Computed values

Within hybrid DFT (HSE06), a film, in (110) orientation, of nickel selenide (thickness of about 9 Å, with substitution of the outermost Se by S) is found to have a computed band gap of 0.00 eV.

Within HSE03+SOC, Mo2Ta2CN(10-10) (P-3m1, No. 164) (film 13.4 angstroms in thickness) is found to have a computed band gap of 0.00 eV.

Sr2CoTcO6 (I4/m) was studied in hybrid DFT (HSE06) (remark: not the ground state; doubtful), where its computed band gap equals 0.97 eV.

MoW8Nb2(001) (C2/m, No. 12) (film 20.5 angstroms in thickness) was studied in hybrid DFT (HSE06), where its computed band gap equals 0.00 eV.

Within B3LYP, La3SO3 (R-3, No. 148) is found to have a computed band gap of 1.33 eV.

AlSc2Y3N6(010) (C2/m, No. 12) (film 4.9 angstroms in thickness) was studied in HISS, where its computed band gap equals 0.92 eV.

CoFeTi2Sb2(11-20) (R3m, No. 160) (film 4.1 angstroms in thickness) was studied in PBEsol+DMFT, where its computed band gap equals 0.00 eV.

Within optB88-vdW, the (101) surface of Ti5WRu4 (P4/mmm) (9.0 Å film) is found to have a computed band gap of 0.00 eV.

Cu2CaAs2(100) (P4/nmm, No. 129) (film 8.2 angstroms in thickness) was studied in DFT-LDA, where its computed band gap equals 0.00 eV.

A film, in (110) orientation, of SnZr8 (approx. thickness: 14 Å, orientation: {100} (parent cubic basis), substitution: Sc for outermost Zr) was studied in HSEsol, where its computed band gap equals 0.00 eV.

TaYN2O(010) (Pmc21, No. 26) (film 12.2 angstroms in thickness) was studied in DFT (PBEsol), where its computed band gap equals 2.11 eV. When bulk TaYN2O (alloy, Pnma) is measured, the band gap is 2.1 eV (diffuse reflectance).

Cd2SSe (Pmmn) was studied in MS-PBEl (remark: doubtful: the gap is so narrow that the bands may be crossed or inverted), where its computed band gap equals 0.02 eV.

Within GW (G₀W₀@PBEsol), a 2D slab of Pt2HfS6 (R-3, No. 148) (2-layer-thick film) is found to have a computed band gap of 2.45 eV.

Hf3ZrC2Sn2 (P3m1, No. 156) was studied in hybrid DFT (HSE06), where its computed band gap equals 0.00 eV.

Within DFT (PBEsol), AlCu5Co(11-20) (R3m, No. 160) (film 3.8 angstroms in thickness) is found to have a computed band gap of 0.00 eV.

iron disilicide(110) (P4/mmm, No. 123) (film 7.6 angstroms in thickness) was studied in HISS, where its computed band gap equals 0.00 eV. When bulk FeSi2 (β, Cmce) is measured, the band gap is 0.89 eV (direct, optical absorption).